Computed values

Task: estimate the r2SCAN meta-GGA result for TiTaNb₂ [P4mm] (remark: without LO-TO splitting).
Answer: highest zone-center phonon 227 cm⁻¹

Q: What does PET-OMAD-S (machine-learned potential) give for GaBPSb [P3m1] (remark: without LO-TO splitting)?
A: The highest zone-center phonon is 662 cm⁻¹.

Task: estimate the PET-OMAD-S (machine-learned potential) result for HfNbC₂ [P6̄m2] (remark: without LO-TO splitting).
Answer: highest zone-center phonon 683 cm⁻¹

Task: estimate the AM05 result for TiTaW₂ [P4mm] (remark: without LO-TO splitting).
Answer: highest zone-center phonon 284 cm⁻¹

Q: What does CHGNet 0.3.0 (machine-learned potential) give for L12 PdCu3 [Pm-3m] (remark: without LO-TO splitting)?
A: The highest zone-center phonon is 191 cm⁻¹.

Q: What does PET-OMat-S (machine-learned potential) give for α-Hf (+4.5% shear, axes [11̄00] and [112̄0]) (remark: without LO-TO splitting)?
A: The highest zone-center phonon is 97 cm⁻¹.

Task: estimate the PET-OMAD-S (machine-learned potential) result for LaAgSb₂ [P4/nmm] (remark: without LO-TO splitting).
Answer: highest zone-center phonon 151 cm⁻¹
In the lab, it shows a highest zone-centre phonon of 151 cm⁻¹ (single crystal, 295 K, Raman).

Task: estimate the DFT (PBEsol) result for O3-LiCoO₂ ((101̄0) in-plane biaxial strain of -3%) (remark: without LO-TO splitting).
Answer: highest zone-center phonon 611 cm⁻¹
In the lab, unstrained LiCoO2 (rhombohedral layered, R-3m) shows a highest zone-centre phonon of 595 cm⁻¹ (Raman spectroscopy).

Task: estimate the DFT (PBEsol) result for AlBNAs [R3m] (at 2 GPa) (remark: without LO-TO splitting).
Answer: highest zone-center phonon 881 cm⁻¹

Task: estimate the DFT (PBEsol) result for SrGaGeH [P3m1] (remark: without LO-TO splitting).
Answer: highest zone-center phonon 1129 cm⁻¹

Q: What does DFT (PBE) give for Lu [P6₃/mmc] ((0001) in-plane biaxial strain of +1%) (remark: without LO-TO splitting)?
A: The highest zone-center phonon is 126 cm⁻¹.

Task: estimate the DFT (PBEsol) result for YNi₂B₂C [I4/mmm] (remark: without LO-TO splitting).
Answer: highest zone-center phonon 1288 cm⁻¹

Task: estimate the PET-OMAD-S (machine-learned potential) result for GaAl2PN2 [P3m1] (remark: without LO-TO splitting).
Answer: highest zone-center phonon 709 cm⁻¹

Q: What does DFT (PBEsol) give for ScAuO2 [P63/mmc] (remark: without LO-TO splitting)?
A: The highest zone-center phonon is 692 cm⁻¹.

Q: What does DFT (PBEsol) give for Y2C [R-3m] (+3% uniaxial strain along [0001]) (remark: without LO-TO splitting)?
A: The highest zone-center phonon is 397 cm⁻¹.

Q: What does DFT (PBEsol) give for zinc-blende CdTe (at 1 GPa) (remark: without LO-TO splitting)?
A: The highest zone-center phonon is 147 cm⁻¹.
Experiment gives CdTe (F-43m) at ambient pressure a highest zone-centre phonon of 141 cm⁻¹ (Raman scattering).

Q: What does DFT (PBEsol) give for low cristobalite (SiO₂) (remark: without LO-TO splitting)?
A: The highest zone-center phonon is 1184 cm⁻¹.
In the lab, it shows a highest zone-centre phonon of 1196 cm⁻¹ (powder, infrared spectroscopy).

Task: estimate the PET-OMAD-S (machine-learned potential) result for SrZn₂N₂ [P3̄m1] (remark: without LO-TO splitting).
Answer: highest zone-center phonon 463 cm⁻¹

Task: estimate the PET-OMAD-S (machine-learned potential) result for In2PN [R3m] (remark: without LO-TO splitting).
Answer: highest zone-center phonon 488 cm⁻¹

Task: estimate the r2SCAN meta-GGA result for rutile OsO₂ (remark: without LO-TO splitting).
Answer: highest zone-center phonon 727 cm⁻¹
Measurements on it find a highest zone-centre phonon of 727 cm⁻¹ (rutile, B2g, highest of Raman-active modes only, Raman scattering).

Q: What does DFT (PBEsol) give for CrB-type TaB (remark: without LO-TO splitting)?
A: The highest zone-center phonon is 610 cm⁻¹.

Q: What does DFT (PBEsol) give for hawleyite (CdS) (remark: without LO-TO splitting)?
A: The highest zone-center phonon is 232 cm⁻¹.
In the lab, CdS (F-43m) shows a highest zone-centre phonon of 246 cm⁻¹ (film, 4.1 nm, 100 K, in situ resonant Raman).

Task: estimate the MACE-MPA-0 (machine-learned potential) result for β-brass (CuZn) [Pm3̄m] ((111) in-plane biaxial strain of -1%) (remark: without LO-TO splitting).
Answer: highest zone-center phonon 201 cm⁻¹

Q: What does PET-OMAD-S (machine-learned potential) give for diamond (C) (at 3 GPa) (remark: without LO-TO splitting)?
A: The highest zone-center phonon is 1281 cm⁻¹.
Experiment gives C (diamond, Fd-3m) at ambient pressure a highest zone-centre phonon of 1332 cm⁻¹ (single crystal, Raman).